Simulation summary

compound  symmetry  case  theory  remark  volume [Å³ per atom]  lab value
ordered In0.4Sc0.6N  #160  -  DFT (PBEsol)  -  14.7  -
Cu2 Ge1 S2 Se2 Zn1  #42  -  optB88-vdW  -  21.2  -
Ca1 I1 O6 Tl1  #149  -  SevenNet-0+D3(BJ) (machine-learned potential)  -  14.2  -
W-Ti-Rh compound W3TiRh2  #42  -  BEEF-vdW  -  16.0  -
Cu-Pt compound CuPt  #129  -  DFT (PBEsol)  -  13.2  -
F1 H1 La2 S1 Se1  #187  (2,2) superlattice  DFT (PBEsol)  -  18.9  -
La3Bi6SbAs2  C2/m  -  PET-OMat-S (machine-learned potential)  doubtful: it relaxed to a cell whose proportions differ from the given one's by over 8%  29.8  -
titanium hafnium tungsten carbide Ti2Hf3WC3  #156  -  DFT-LDA  -  14.0  -
NiAs-type scandium monotelluride  -  uniaxial strain ∥ [11-20]: +3%  HSE06 hybrid DFT  -  25.7  -
strontium iridium germanide SrIrGe2  #166  -  DFT (PBEsol)  -  20.6  -
calcium tin selenide Ca3SnSe4  #123  -  rVV10  -  26.8  -
Ag1 Cu1 In2 S1 Se3  #1  -  r2SCAN meta-GGA  -  25.3  -
Nb-In compound Nb5In  #123  +3.6% (001) biaxial strain  DFT (PBEsol)  -  18.8  -
Ca-Ag-Zn compound Ca3Ag2Zn  #65  -  BEEF-vdW  -  26.5  -
niobium platinum silicide Nb2PtSi2  #71  -  DFT (PBEsol)  -  15.1  -
Hf-Hg compound Hf5Hg  #123  -  HSE06 hybrid DFT  -  22.3  -
Ni-Cu-Al compound NiCu2Al  #123  -  EAM (force field)  -  12.9  -
delta-AuSn  -  -  r2SCAN meta-GGA  -  23.0  volume 22.35 Å³/atom (diffraction)
rock-salt ZnO  Fm-3m  +0.5% uniaxial strain along [001]  PET-OMat-S (machine-learned potential)  -  10.2  unstrained ZnO (P63mc): volume 11.90 Å³/atom (293 K, diffraction)
Ni-Au-Sn compound NiAuSn2  #164  -  DFT-LDA  -  18.8  -
kawazulite (Bi2Te2Se)  -  uniaxial strain ∥ [1-100]: +3%  PET-OMat-S+D3(BJ) (machine-learned potential)  -  31.9  -
Ge4 Si3 Sn5  #156  -  DFT (PBEsol)  -  26.6  -
beryllium zinc cadmium telluride BeZnCd4Te6  #8  -  MS0  -  31.2  -
AlB2P3  P3m1  +1.5% uniaxial strain along [0001]  HSE06 hybrid DFT  -  14.4  -